rev-vdW-DF2 gives trigonal MoWSe₂Te₂ [P3m1] an electron band mass of 0.50 m₀. GLLB-SC predicts that tetragonal Al₂AsP [P4̄m2] (superlattice period 4 + 4) has a computed bandgap of 2.42 eV. DFT-LDA gives a sheet of InS (indium(II) sulfide) (two monolayers in the same orientation, sulfur above indium) an ionization energy of 6.27 eV. RPBE predicts that a sheet of WS₂ (tungsten disulphide) (bilayer, parallel stacking, S over S) has a computed bandgap of 1.76 eV. DFT (PBEsol) gives monoclinic AlScYN₃ [P2/m] (superlattice period 1 + 1) a D_calc of 4.937 g/cm³, an average nearest-neighbor distance ⟨d_NN⟩ of 2.185 Å, a length of lattice vector a of 5.541 Å, a lattice parameter b of 3.175 Å, a c-axis length of 7.756 Å and an interaxial angle β in the conventional cell of 90.37 deg. When Ni2LaGe2 (I4/mmm) is measured, the band gap is 0 eV (a metal, no gap). DFT (PBE) predicts that tetragonal Ni₂LaGe₂ [I4/mmm] has a computed bandgap of 0.00 eV. PBE+D3(BJ) predicts that a sheet of GaSe (gallium(II) selenide) (bilayer, parallel stacking, Se over Se) has an ionization energy of 5.60 eV. DFT (PBE) predicts that CsNaAu2 [P4/mmm] has a computed bandgap of 0.00 eV. EAM (force field) gives CoPtNi2Cu2 [P3m1] (1 + 1 superlattice) a C44 of 51.23 GPa. optB88-vdW gives trigonal BiSnNi₂ [P3̄m1] (superlattice period 2 + 2) a volume per atom of 18.7 Å^3/atom. DFT (PBEsol) predicts that rhombohedral AlZnPS [R3m] has a volume per atom of 19.8 Å^3/atom. GW (G0W0 from PBE) gives Sn2SSe3 [P3m1] a computed bandgap of 0.98 eV. DFT (PBEsol) predicts that trigonal In₃AsSb₂ [P3m1] has a volume per atom of 32.5 Å^3/atom. PET-OMat-S (machine-learned potential) gives CrFeCN [P3m1] (2 + 2 superlattice) an enthalpy of formation of 0.05 eV/atom. PET-OMat-S+D3(BJ) (machine-learned potential) gives a sheet of GaInSSe (two monolayers in the same orientation, selenium above indium) a bilayer E_bind per unit area of 0.294 J/m^2. PBE+D3(BJ) predicts that tetragonal GaAlLa₂O₆ [P4/mmm] (superlattice period 1 + 1) has a computed bandgap of 3.27 eV. DFT (PBE) predicts that cubic PtFeNi₆ [Fm3̄m] (superlattice period 1 + 1) has a volume per atom of 11.7 Å^3/atom. DFT (PBE) predicts that orthorhombic LaGdGe₂Sn₂ [Pmm2] (superlattice period 2 + 2) (remark: doubtful) has an electronic DOS in a window of about ±0.4 eV centered on the Fermi energy of 0.880 states/eV per atom and a spin polarization around the Fermi energy of -46.54 %. DFT (PBE) gives TiRu2Al [P4/mmm] a volume per atom of 14.1 Å^3/atom. MACE-MPA-0 (machine-learned potential) gives RuPtNi2Ge4 [Pm] a volume per atom of 15.0 Å^3/atom. DFT (PBEsol) gives monoclinic PtPdSi₂ [P2₁/m] (superlattice period 1 + 1) a mean nearest-neighbour (NN) distance of platinum for a coordination number of 10 of 2.659 Å and a mean nearest-neighbour (NN) distance of palladium for a coordination number of 10 of 2.656 Å. PET-OMat-S (machine-learned potential) gives monoclinic GaIn₂AsPSb [Pc] (superlattice period 2 + 2) a Hill shear modulus of 22.45 GPa and a VRH Young's modulus of 58.09 GPa. r2SCAN meta-GGA predicts that TiTaSi4 [F222] has an electronic DOS in a window of about ±0.4 eV centered on the Fermi energy of 0.261 states/eV per atom. TPSS predicts that NbMoAs2 [P21/m] (remark: doubtful: it includes the strain energy of another functional's geometry) has an enthalpy of formation of -0.43 eV/atom. PET-OMat-S (machine-learned potential) predicts that trigonal CrVTiN₃ [P3̄m1] has an enthalpy of formation of -1.08 eV/atom. PET-OMAD-S (machine-learned potential) gives orthorhombic WMoZr₂Ge₄Si₄ [Pmm2] (superlattice period 1 + 1) a volume per atom of 15.4 Å^3/atom. LDA (VWN) predicts that a sheet of ZrS₂ (zirconium(IV) sulfide) (180°-twisted bilayer, S-on-S stacking) has a computed bandgap of 0.82 eV. PBE+D3(BJ) predicts that a sheet of HfSTe has a length of lattice vector a of 3.759 Å, an average nearest-neighbor distance ⟨d_NN⟩ of 2.655 Å and a thickness excluding van der Waals radii of 3.224 Å. revTPSS predicts that Ti2PdPtGeSi [Pmm2] (1 + 1 superlattice) has a computed bandgap of 0.77 eV. DFT (PBE) predicts that rocksalt magnesium selenide [Fm3̄m] has a volume per atom of 20.8 Å^3/atom. MACE-MPA-0 (machine-learned potential) gives YScO3 [P63/mmc] a volume per atom of 13.9 Å^3/atom. DFT-LDA predicts that hexagonal Tl₂Eu [P6₃/mmc] (remark: doubtful) has an electronic DOS in a window of about ±0.4 eV centered on the Fermi energy of 1.043 states/eV per atom and a spin polarization around the Fermi energy of 70.97 %.